Computed values

Measurements on SiO2 (P41212) find a = 4.97, c = 6.93 Å (low cristobalite) and a density of 2.26 g/cm³ (cristobalite, X-ray density, phase in fly ash sintered at 1200 C, X-ray diffraction). Within r2SCAN, α-cristobalite silicon dioxide (P41212) is found to have a lattice parameter a of 4.983 Å, a lattice parameter c of 6.923 Å, a mass density of 2.322 g/cm³, an average distance from each atom to its closest neighbor of 1.612 Å and a shortest interatomic distance of 1.612 Å. PtAs (P63/mmc) was studied in r2SCAN, where its lattice parameter a equals 3.877 Å, its lattice parameter c equals 5.467 Å, its mass density equals 12.60 g/cm³, its average distance from each atom to its closest neighbor equals 2.623 Å and its shortest interatomic distance equals 2.623 Å. BiSc2LaO6 (Pmm2) was studied in r2SCAN, where its lattice parameter a equals 3.824 Å, its lattice parameter b equals 7.814 Å and its lattice parameter c equals 5.003 Å. A Sc-on-Ca substitution (ScCa) in CaSr2O3 (Fddd) (1 in 4) was studied in r2SCAN, where its lattice parameter a equals 7.087 Å, its lattice parameter b equals 10.03 Å, its lattice parameter c equals 21.23 Å, its ⟨d⟩ from the doped site to its 6 NNs equals 2.258 Å and its relative change in mean atomic volume equals -2.575 %. NiTbBC (P4/nmm) was studied in PBEsol, where its lattice parameter a equals 3.509 Å and its lattice parameter c equals 7.473 Å. CoSc2Si2 (C2/m) was studied in r2SCAN, where its lattice parameter a equals 9.845 Å, its lattice parameter b equals 3.939 Å, its lattice parameter c equals 9.411 Å, its mass density equals 4.262 g/cm³, its average distance from each atom to its closest neighbor equals 2.461 Å and its conventional-cell β equals 118.9 °. Within r2SCAN, Au13Pt2 (P-1) is found to have a lattice parameter a of 5.033 Å, a lattice parameter b of 7.093 Å and a lattice parameter c of 7.628 Å. A Cr-on-Fe substitution (CrFe) in CuAl2-type iron digermanide (1 in 8) was studied in PBEsol, where its lattice parameter a equals 5.830 Å, its lattice parameter c equals 4.875 Å, its ⟨d⟩ from the doped site to its 10 NNs equals 2.504 Å and its relative change in mean atomic volume equals 0.728 %. Ga4Pt4La3 (C2/m) was studied in r2SCAN, where its lattice parameter a equals 8.490 Å, its lattice parameter b equals 14.45 Å and its lattice parameter c equals 4.231 Å. An Au-on-Si substitution (AuSi) in beta1-trinickel silicide (1 in 8) was studied in r2SCAN, where its lattice parameter a equals 3.492 Å, its ⟨d⟩ from the doped site to its 12 NNs equals 2.556 Å and its relative change in mean atomic volume equals 2.385 %. Within HSE06+D3, AsS2 (C2) is found to have a lattice parameter a of 14.15 Å, a lattice parameter b of 4.246 Å, a lattice parameter c of 11.76 Å, a mass density of 3.085 g/cm³, an average distance from each atom to its closest neighbor of 2.173 Å and a conventional-cell β of 122.1 °. A S-on-Se substitution (SSe) (site 1 of 2) in ZnY4Se3 (I4/mmm) (1 in 12) was studied in r2SCAN, where its lattice parameter a equals 5.780 Å, its lattice parameter c equals 11.53 Å, its ⟨d⟩ from the doped site to its 6 NNs equals 2.842 Å and its relative change in mean atomic volume equals -0.767 %. Within r2SCAN, a vanadium-on-Ga substitution in gallium(III) phosphide (1 in 27) is found to have a lattice parameter a of 5.455 Å, a ⟨d⟩ from the doped site to its 4 NNs of 2.370 Å and a relative change in mean atomic volume of 0.194 %. Within r2SCAN, SnMn (P6/mmm) is found to have a lattice parameter a of 5.380 Å, a lattice parameter c of 4.540 Å, a mass density of 7.601 g/cm³, an average distance from each atom to its closest neighbor of 2.710 Å and a shortest interatomic distance of 2.690 Å. A Te-on-Sb substitution (TeSb) (site 2 of 2) in Ba3Sb2O (Pbam) (1 in 16) was studied in r2SCAN, where its lattice parameter a equals 12.65 Å, its lattice parameter b equals 12.76 Å, its lattice parameter c equals 5.101 Å, its mean distance between the dopant and the closest atom equals 3.241 Å and its relative change in mean atomic volume equals 0.251 %. When Sb2Se2Te (R3m) is measured, a = 4.112, c = 29.495 Å (diffraction). Sb2Se2Te (R3m) was studied in r²SCAN+rVV10, where its lattice parameter a equals 4.119 Å and its lattice parameter c equals 29.71 Å. Within r2SCAN, a P-on-Sb substitution (PSb) in Zr5Sb3Se (P63/mcm) (1 in 12) is found to have a lattice parameter a of 8.508 Å, a lattice parameter c of 6.101 Å, a ⟨d⟩ from the doped site to its 13 NNs of 3.156 Å and a relative change in mean atomic volume of -1.278 %. Within r2SCAN, an Au-on-Ag substitution (AuAg) (site 1 of 2) in Ag3PSe4 (Pmn21) (16.7% Au) is found to have a lattice parameter a of 7.917 Å, a lattice parameter b of 7.350 Å, a lattice parameter c of 6.680 Å, a ⟨d⟩ from the doped site to its 6 NNs of 2.804 Å and a relative change in mean atomic volume of -0.374 %. A Ba-on-Sr substitution (BaSr) in Zn4Y3Sr (P4/mmm) (1 in 4) was studied in r2SCAN, where its lattice parameter a equals 5.164 Å, its lattice parameter c equals 7.256 Å, its ⟨d⟩ from the doped site to its 14 NNs equals 3.456 Å and its relative change in mean atomic volume equals 0.959 %. Within r2SCAN, NiTiSi (P-62m) is found to have a lattice parameter a of 6.056 Å, a lattice parameter c of 3.668 Å, a mass density of 5.757 g/cm³, an average distance from each atom to its closest neighbor of 2.412 Å and a shortest interatomic distance of 2.324 Å. Within r2SCAN, La6CO5 (C2/m) is found to have a lattice parameter a of 6.379 Å, a lattice parameter b of 11.06 Å and a lattice parameter c of 6.394 Å. Al2InP2As (Cm) was studied in r2SCAN, where its lattice parameter a equals 13.29 Å, its lattice parameter b equals 4.017 Å and its lattice parameter c equals 5.686 Å. A P-on-Se substitution (PSe) in parkerite-type Bi2Rh3Se2 (12.5% P) was studied in r2SCAN, where its lattice parameter a equals 11.46 Å, its lattice parameter b equals 8.383 Å, its lattice parameter c equals 8.329 Å, its ⟨d⟩ from the doped site to its 3 NNs equals 2.285 Å and its relative change in mean atomic volume equals -1.137 %. Cu2MgBa (R-3m) was studied in r2SCAN, where its lattice parameter a equals 4.540 Å, its lattice parameter c equals 16.70 Å, its mass density equals 4.824 g/cm³, its average distance from each atom to its closest neighbor equals 2.763 Å and its shortest interatomic distance equals 2.643 Å. As measured, CaWO4 (I41/a) has a = 5.243, c = 11.376 Å (scheelite, single crystal, single-crystal X-ray diffraction). tetragonal calcium tungsten oxide was studied in r2SCAN, where its lattice parameter a equals 5.258 Å and its lattice parameter c equals 11.36 Å. Fe substituting for Zn (site 4 of 4) in HgZn2Se3 (P3m1) (1 in 12) was studied in r2SCAN, where its lattice parameter a equals 4.099 Å, its lattice parameter c equals 20.54 Å, its ⟨d⟩ from the doped site to its 4 NNs equals 2.462 Å and its relative change in mean atomic volume equals 0.120 %. Pd6Ag5Sn (P2/m) was studied in r2SCAN, where its lattice parameter a equals 4.685 Å, its lattice parameter b equals 6.025 Å and its lattice parameter c equals 7.004 Å. CsGaBr4 (Pnma) was studied in r2SCAN, where its lattice parameter a equals 12.32 Å, its lattice parameter b equals 7.524 Å, its lattice parameter c equals 10.10 Å, its mass density equals 3.706 g/cm³, its average distance from each atom to its closest neighbor equals 2.575 Å and its shortest interatomic distance equals 2.326 Å. Within r²SCAN+rVV10, W4STe7 (Cm) is found to have a lattice parameter a of 28.91 Å, a lattice parameter b of 3.488 Å and a lattice parameter c of 6.038 Å. A Lu-on-Sc substitution (LuSc) in Cu5Sc (F-43m) (1 in 4) was studied in r2SCAN, where its lattice parameter a equals 6.837 Å, its ⟨d⟩ from the doped site to its 16 NNs equals 2.892 Å and its relative change in mean atomic volume equals 1.012 %. Within r2SCAN, an Ag-on-Cu substitution (AgCu) (site 2 of 2) in copper(II) tantalate (Immm) (1 in 4) is found to have a lattice parameter a of 7.493 Å, a lattice parameter b of 7.582 Å, a lattice parameter c of 7.618 Å, a ⟨d⟩ from the doped site to its 4 NNs of 2.138 Å and a relative change in mean atomic volume of 1.736 %. An In-on-Al substitution (InAl) in Al4CoFe2 (I4/mmm) (1 in 16) was studied in r2SCAN, where its lattice parameter a equals 5.661 Å, its lattice parameter c equals 5.707 Å, its ⟨d⟩ from the doped site to its 6 NNs equals 2.518 Å and its relative change in mean atomic volume equals 1.958 %.